| Formula | Symmetry | System | Method | Remark | Theoretical band gap Eg [eV] | experimental value |
|---|---|---|---|---|---|---|
| Al2InGaO6 | P-3m1 | (10-10) facet, 8.2 Å slab | HSE06@PBE | - | 3.41 | - |
| alpha-cristobalite SiO2 | - | (100) facet, 10.2 Å slab | PBE0@PBE | - | 4.92 | bulk SiO2 (phase not stated): band gap = 9.0 eV (indirect) |
| YScInN3 | Imm2 | - | mBJ | - | 2.11 | - |
| AuGaSTe | R3m | (11-20) facet, 8.5 Å slab | MS2 | - | 1.26 | - |
| RuNiGeSi | Pmn21 | (010) facet, 11.0 Å slab | r²SCAN | - | 0.00 | - |
| Li2TaNbO6 | R3 | - | GW (G0W0@PBE) | - | 5.04 | - |
| Y2ScGaAlN5 | Cm | - | GGA-PBE | - | 0.99 | - |
| rock-salt TiC | - | - | BLYP | - | 0.00 | - |
| RbBiO2 | C2/c | - | HSE | - | 3.16 | - |
| monoclinic Ga2S3 | - | (010) facet, 6.4 Å slab | HSE06@PBE | - | 3.11 | bulk Ga2S3 (Cc): band gap = 2.8 eV |
| B3AlP2As2 | Cm | (010) facet, 3.4 Å slab | GGA-PBEsol | - | 1.32 | - |
| Au2O3 | Fdd2 | (010) surface, 12.8 Å film | HSE06@PBE | doubtful: the step to a band edge, which was taken from another method's bands, may not hold here | 1.14 | - |
| GaAl4As4Sb | R3m | - | r2SCAN+D3(BJ)-ATM | - | 0.76 | - |
| GeSSe | P3m1 | sheet, 1L | HSE06+D3(BJ) | - | 0.75 | - |
| SnP2S6 | R3 | sheet, 1L | DFT-LDA | - | 1.20 | bulk SnP2S6 (layered rhombohedral R3): band gap = 2.3 eV (single crystal, UV-Vis-NIR transmission) |
| TaCu | R-3m | (10-10) surface, 6.4 Å film | GGA-PBE | - | 0.00 | - |
| HfWN2 | P-6m2 | - | rSCAN | - | 0.00 | - |
| Sn2SSe3 | P21/m | sheet, 3 layers | PBE0@PBE | - | 2.14 | - |
| WZ InP | - | (10-10) facet, 7.3 Å slab | HSE06@PBE | - | 1.75 | InP (P63mc): band gap = 1.42 eV (nanostructure, 300 K, photoluminescence) |
| K3RbSeS4 | R3m | - | GGA-PBEsol | - | 1.32 | - |
| zinc-blende Si0.5Ge0.5 | - | (110) facet, H-terminated 3.9 Å slab | optB88-vdW | - | 2.32 | Si0.5Ge0.5 (alloy, amorphous): optical gap = 1.43 eV (film, hydrogenated a-Si,Ge:H, about 50 at.% Ge, magnetron sputtered, Tauc plot) |
| ordered AlAs0.5Sb0.5 | P-4m2 | - | HSE | - | 1.39 | - |
| B4 MgSe | - | (11-20) facet, 8.4 Å slab | DFT-LDA | - | 2.72 | bulk MgSe (zincblende, F-43m): band gap = 4.0 eV |
| Ag3In | - | (111) film, about 10 Å thick, with Bi for the outermost In | GGA-PBEsol | - | 0.00 | - |